1. Ti-Tc-Cd compound Ti₃Tc₂Cd (No. 123): r²SCAN shear modulus 65 GPa, Young's modulus 171 GPa
2. La-Ni compound La₃Ni (No. 62): r²SCAN energy of formation -0.17 eV/atom; vs experiment: formation enthalpy -52.1 kJ/mol
3. manganese gallium boride (MnGaB) (No. 65): r²SCAN net moment 0.00 μB/atom
4. Ag2MgSnTe4 (I-42m): r²SCAN energy of formation -0.38 eV/atom
5. Fe-Co-Al compound Fe₂Co₂Al (No. 139), (001) facet: r²SCAN surface energy 2.49 J/m2
6. indium germanide (In₅Ge) (No. 65): r²SCAN+rVV10 (remark: with most of the surface rearranged) elongation of the equilibrium shape 1.06, flatness of the equilibrium shape 1.05, mean surface energy of the equilibrium shape 0.458 J/m², formation energy of a 5 nm particle 0.190 eV per atom
7. rocksalt CNb, NM calculation: r²SCAN volume 11.2 Å³/atom; vs experiment: CNb (Fm-3m): volume 11.16 Å³/atom (diffraction)
8. Mg-Pt-Cu compound MgPt₄Cu (No. 65): r²SCAN calculated band gap 0.00 eV
9. LaTaON2 (Fmmm): r²SCAN density 9.20 g/cm³, energy above competing phases 50 meV/atom, cohesive energy 7.06 eV/atom
10. tantalum gold sulfide (Ta₁₄AuS₂) (No. 148): r²SCAN energy of formation -0.29 eV/atom
11. monazite O₄PTb: r²SCAN shear modulus 69 GPa, Young's modulus 177 GPa
12. Sc-Rh-Sn compound ScRh₃₆Sn₂₃ (No. 146): r²SCAN calculated band gap 0.00 eV
13. BCFe₂Lu (No. 63): r²SCAN net moment 0.00 μB/atom
14. Mg₂S₂SeZn (No. 36): r²SCAN+rVV10 binding energy of a hydrogen-like donor 69.7 meV, orbital radius of a hydrogen-like donor 14.5 Å, static permittivity that screens a point charge 7.1
15. Ca3Ni6Sb4As2 (Immm): r²SCAN energy of formation -0.59 eV/atom
16. Sr3WO6 (P21/c), (011) surface: r²SCAN surface energy 1.08 J/m2